Simulation summary

Calculations on monoclinic ordered Ga1.5Al0.5O3 (space group Cm, #8) (under biaxial strain of +3% in the (001) plane) with HSE06@PBE yield a calculated smallest direct gap of 4.031 eV. Experimentally, Ga1.5Al0.5O3 (alloy, monoclinic beta, C2/m) has a band gap of 5.15 eV (film, XPS energy loss onset).

Calculations on trigonal Se (space group P3_121, #152) with DFT-PBEsol yield a calculated smallest direct gap of 0.415 eV. Measurements on it find a smallest direct gap of 1.95 eV (at an unstated temperature).

Calculations on monoclinic MgSrTe4 (space group P2_1/c, #14) with DFT-PBE yield a calculated smallest direct gap of 1.450 eV.

Calculations on monoclinic AgF4Li (space group P2_1/c, #14) (+1.5% uniaxial strain parallel to [100]) with DFT-PBEsol yield a calculated smallest direct gap of 1.639 eV.